r²SCAN+D3(BJ) gives the (11-20) surface of wurtzite InAs (space group P63mc) (10.7 Å film) a calculated smallest direct gap of 1.143 eV. As measured, InAs (wurtzite, P63mc) has a band gap of 0.48 eV (nanostructure, 10 K, polarized photocurrent spectroscopy).
GLLB-SC gives corundum-type In2O3 a calculated smallest direct gap of 2.707 eV. Experiment gives In2O3 (cubic bixbyite, Ia-3) a band gap of 2.7 eV (single crystal, photoemission).
HSE06@PBE predicts that the (010) surface plane of GeSi2N4 (space group P2_1/m, No. 11) (7.5 Å thick film) has a calculated smallest direct gap of 2.177 eV.
DFT-LDA predicts that the (11-20) surface plane of SnNaP (space group P6_3mc, No. 186) (7.7 Å thick film) has a calculated smallest direct gap of 1.009 eV.
AM05 predicts that the (11-20) surface plane of CdSiCS (space group P3m1, No. 156) (10.0 Å thick film) has a calculated smallest direct gap of 1.141 eV.
DFT (PBEsol) predicts that TiZrO4 (space group P2_12_12, No. 18) has a calculated smallest direct gap of 2.596 eV. Measurements on TiZrO4 (alloy, Pbcn) find a band gap of 3.65 eV (diffuse reflectance at room temperature).
DFT-LDA gives ScAlSb2 (space group R3m) a calculated smallest direct gap of 1.176 eV.
DFT (PBE) gives GeSiO4 (space group P2_1/c, No. 14) a calculated smallest direct gap of 2.964 eV.
DFT (PBE) predicts that WBaO4 (space group I4_1/amd, No. 141) has a calculated smallest direct gap of 4.532 eV.
HSE06+D3(BJ) predicts that the (010) surface of In3Al2As4Sb (space group Cm) (8.5 Å film) has a calculated smallest direct gap of 1.876 eV.
HSE06@PBE gives the (110) surface plane of GeSe2 (space group I-42d, No. 122) (8.6 Å thick film) a calculated smallest direct gap of 2.448 eV. Experiment gives bulk GeSe2 (P21/c) a band gap of 2.5 eV (crystalline).
DFT-LDA gives the (11-20) surface plane of Pb2PF (space group R-3m, No. 166) (4.2 Å thick film) a calculated smallest direct gap of 1.425 eV.